Simulation summary

According to G0W0 with the Bethe-Salpeter equation (from r²SCAN), C15H7N5Se (#4) has a computed G0W0+BSE optical gap of 0.89 eV, a lowest direct excitonic transition energy from G₀W₀ and the Bethe–Salpeter equation of 0.91 eV and a computed exciton binding energy E_b accounted for in the optical band gap of 0.50 eV.

According to G0W0 with the Bethe-Salpeter equation (from r²SCAN), BaBe(BF4)F3 (P21) has a computed G0W0+BSE optical gap of 10.81 eV, a lowest direct excitonic transition energy from G₀W₀ and the Bethe–Salpeter equation of 10.83 eV and a computed exciton binding energy E_b accounted for in the optical band gap of 1.94 eV.

At the G0W0 with the Bethe-Salpeter equation (from r²SCAN) level, Rb3YNb2O8 (P-3m1) shows a computed G0W0+BSE optical gap of 5.21 eV, a lowest direct excitonic transition energy from G₀W₀ and the Bethe–Salpeter equation of 5.29 eV and a computed exciton binding energy E_b accounted for in the optical band gap of 1.68 eV.

At the G0W0 with the Bethe-Salpeter equation (from r²SCAN) level, SrSiF6·2H2O (C2/m) (remark: estimated for the indirect exciton, with the direct one at 9.08 eV) shows a computed G0W0+BSE optical gap of 8.97 eV.

At the G0W0 with the Bethe-Salpeter equation (from r²SCAN) level, rubidium tetraborate (#2) shows a computed G0W0+BSE optical gap of 6.96 eV, a lowest direct excitonic transition energy from G₀W₀ and the Bethe–Salpeter equation of 7.01 eV and a computed exciton binding energy E_b accounted for in the optical band gap of 0.98 eV.

According to G0W0 with the Bethe-Salpeter equation (from r²SCAN), MgB4O7 (Cmcm) (remark: estimated for the indirect exciton, with the direct one at 9.71 eV) has a computed G0W0+BSE optical gap of 9.58 eV.

According to G0W0 with the Wannier-Mott model (from r²SCAN), HgBeSe2 (#122) (remark: with the binding by the Wannier-Mott model) has a computed G0W0+BSE optical gap of 2.09 eV.

According to G0W0 with the Bethe-Salpeter equation (from r²SCAN), aluminium oxyhydroxide (#31) has a computed G0W0+BSE optical gap of 8.89 eV, a lowest direct excitonic transition energy from G₀W₀ and the Bethe–Salpeter equation of 8.90 eV and a computed exciton binding energy E_b accounted for in the optical band gap of 0.51 eV.

At the G0W0 with the Bethe-Salpeter equation (from r²SCAN) level, TlTiF5 (#62) (remark: estimated for the indirect exciton, with the direct one at 5.51 eV) shows a computed G0W0+BSE optical gap of 5.25 eV.

According to G0W0 with the Bethe-Salpeter equation (from r²SCAN), ilmenite-type NaNbO3 (R-3) has a computed G0W0+BSE optical gap of 4.97 eV, a lowest direct excitonic transition energy from G₀W₀ and the Bethe–Salpeter equation of 4.97 eV and a computed exciton binding energy E_b accounted for in the optical band gap of 1.37 eV. Experiment gives NaNbO3 (Pbcm) a band gap of 3.78 eV (295 K, spectroscopic ellipsometry).

At the G0W0 with the Bethe-Salpeter equation (from r²SCAN) level, LiScGeS4 (Pnma) (remark: estimated for the indirect exciton, with the direct one at 2.75 eV) shows a computed G0W0+BSE optical gap of 2.59 eV.